Calculated properties

PBEsol gives ilmenite-type LiAsO3 ((0001) biaxial strain, ε = -0.8%) a calculated minimum direct energy gap of 4.028 eV. HSE06@PBE predicts that PbZr3O4F6 [No. 225] (under 8 GPa) has a calculated band gap of 4.06 eV. MACE-MPA-0 (machine-learned potential) gives GeSi3 [No. 115] ((100) biaxial strain, ε = -1.5%) a volume of 20.6 Å3/atom. PBEsol gives eitelite Na2MgC2O6 (remark: without LO-TO splitting) a top zone-centre optical mode of 1438 cm⁻¹. LDA gives NaMoSe3 [No. 221] a density of 4.997 g/cm^3, an average nearest-neighbor distance ⟨dNN⟩ of 2.657 Å, an a of 4.908 Å and a mean Se-site bond distance (CN = 2) of 2.454 Å. PET-OMat-S (machine-learned potential) predicts that In2Al2SbAs3 [No. 160] has a G_Hill of 25.72 GPa, an aggregate Young's modulus Y (VRH) of 66.07 GPa, an elastic stiffness coefficient c11 of 87.02 GPa, an elastic stiffness coefficient c12 of 32.05 GPa, an elastic stiffness coefficient c13 of 30.15 GPa and an elastic stiffness coefficient c33 of 101.6 GPa. HSE06@PBE predicts that Ge4SSeTe2 [No. 6] ((001) biaxial strain, ε = -2%) has a calculated band gap of 0.55 eV. MACE-MPA-0 (machine-learned potential) predicts that anatase-type SnO2 [No. 141] has a volume of 14.1 Å3/atom. Experiment gives SnO2 (P42/mnm) a volume of 11.92 Å³/atom (diffraction). PET-MAD-S 1.6 (machine-learned potential) predicts that Y3ScCu4 [Im-3m] (+1.5% biaxial strain in the (001) plane) has a volume of 20.2 Å3/atom. PET-OMat-S+D3(BJ) (machine-learned potential) gives RbBe2BO3F2 [No. 155] ((0001) biaxial strain, ε = -2.4%) a volume of 12.4 Å3/atom. In the lab, unstrained RbBe2BO3F2 (R32) shows a volume of 12.53 Å³/atom (293 K, diffraction). SevenNet-0 (machine-learned potential) gives Pb2SSe [No. 156] a lowest optical phonon frequency at Γ (imaginary shown as negative) of -32.13 cm⁻¹. r2SCAN gives HgZnS2 [No. 123] a near-Fermi-level density of states (DOS, window half-width ≈ 0.2 eV) of 0.237 states/eV per atom and a Fermi-surface average of vF of 6.278 10⁵ m/s. PET-OMat-S (machine-learned potential) gives NiCdZn2O4 [No. 38] a volume of 14.0 Å3/atom. PBE0@PBE gives a two-dimensional crystal of Ga3Te2Se (biaxial strain ε∥ = +3%) a calculated band gap of 2.46 eV. LDA gives beta-GaN a calculated minimum direct energy gap of 1.560 eV. When GaN (F-43m) is measured, the band gap is 3.28 eV (zinc blende, direct). EAM (force field) gives Fe8Co7Pt [P4/mmm] an elastic stiffness coefficient c44 of 128.2 GPa and a νH of 0.338.